Within r2SCAN+rVV10, Rb₂Ge₂Si₂O₇ [R3̄m, No. 166] is found to have a heat of formation of -2.38 eV/atom. Sr2Rh3Ir [R-3m] was studied in DFT-r2SCAN, where its heat of formation equals -0.30 eV/atom. Within optB86b-vdW, Si₂H₂BrCl [Pm, No. 6] is found to have a heat of formation of -0.40 eV/atom. SrSn₅ [Immm, No. 71] was studied in DFT-r2SCAN, where its heat of formation equals -0.23 eV/atom. Rb2S2 [Immm] was studied in r2SCAN+rVV10, where its heat of formation equals -1.09 eV/atom. NaBe4As4 [Cmmm] was studied in r2SCAN+rVV10, where its heat of formation equals -0.18 eV/atom. Within optB86b-vdW, Pt2TeSe [R3m] is found to have a heat of formation of -0.28 eV/atom. LaAlSi [P6̄m2, No. 187] was studied in DFT-r2SCAN, where its heat of formation equals -0.73 eV/atom. SbOCl [P2₁/c, No. 14] was studied in DFT-r2SCAN, where its heat of formation equals -1.29 eV/atom. When it is measured, the formation enthalpy is -179.6 kcal/mol for Sb2O2Cl2. SrPd₂Ge₂ [I4/mmm, No. 139] was studied in r2SCAN+rVV10, where its heat of formation equals -0.74 eV/atom. Within r2SCAN+rVV10, Li₂ThCl₆ [P3̄1m, No. 162] is found to have a heat of formation of -2.35 eV/atom. AcRuH₃ [Pm3̄m, No. 221] was studied in DFT-PBEsol, where its heat of formation equals -0.42 eV/atom. Sn₃BrF₅ [P2₁/c, No. 14] was studied in DFT-r2SCAN, where its heat of formation equals -2.15 eV/atom. NiP2 [Pnma] was studied in DFT-r2SCAN, where its heat of formation equals -0.38 eV/atom. As measured, NiP2 (C2/c) has a formation enthalpy of -129.3 kJ/mol (298 K, relative to white phosphorus). Within DFT-r2SCAN, Th₂ZrH₆ [P6̄2m, No. 189] is found to have a heat of formation of -0.39 eV/atom. Within DFT-r2SCAN, LiMgPt [F4̄3m, No. 216] is found to have a heat of formation of -0.43 eV/atom. Within DFT-r2SCAN, LaAgCdP₂ [P3m1, No. 156] is found to have a heat of formation of -0.84 eV/atom. Na₂BaMg(CO₃)₂F₂ [P3̄m1, No. 164] was studied in DFT-HSE06, where its heat of formation equals -2.34 eV/atom. SrPdPtH3 [I4mm] was studied in DFT-PBEsol, where its heat of formation equals -0.47 eV/atom. Within DFT-r2SCAN, L21 YAu₂In is found to have a heat of formation of -0.77 eV/atom. Within DFT-PBE, CsTlPo₄ [P4/mmm, No. 123] is found to have a heat of formation of -0.33 eV/atom. SiAsH [P3m1, No. 156] was studied in DFT-PBEsol, where its heat of formation equals 0.00 eV/atom. CsY₃S₄ [R3̄m, No. 166] was studied in DFT-r2SCAN, where its heat of formation equals -2.19 eV/atom. Within r2SCAN+D4, Cd(IO₃)₂ [P2₁/c, No. 14] is found to have a heat of formation of -0.62 eV/atom. Within r2SCAN+rVV10, PbSbO₂I [Cmcm, No. 63] is found to have a heat of formation of -1.26 eV/atom. BaPt6B4 [P-3m1] was studied in DFT-r2SCAN, where its heat of formation equals -0.50 eV/atom. ScIrSb [F4̄3m, No. 216] was studied in DFT-r2SCAN, where its heat of formation equals -0.97 eV/atom. Within DFT-r2SCAN, Ti₂Os₃Sb₂ [R3m, No. 160] is found to have a heat of formation of -0.36 eV/atom. Within r2SCAN+rVV10, SrCaTi₂O₆ [Pmn2₁, No. 31] is found to have a heat of formation of -3.50 eV/atom. tolovkite (IrSbS) was studied in DFT-r2SCAN, where its heat of formation equals -0.59 eV/atom. ε-GaSe was studied in r2SCAN+D4, where its heat of formation equals -0.68 eV/atom. As measured, it has a formation enthalpy of -159 kJ/mol (298 K). Within DFT-r2SCAN, TlAlO₂ [Pnma, No. 62] is found to have a heat of formation of -2.33 eV/atom.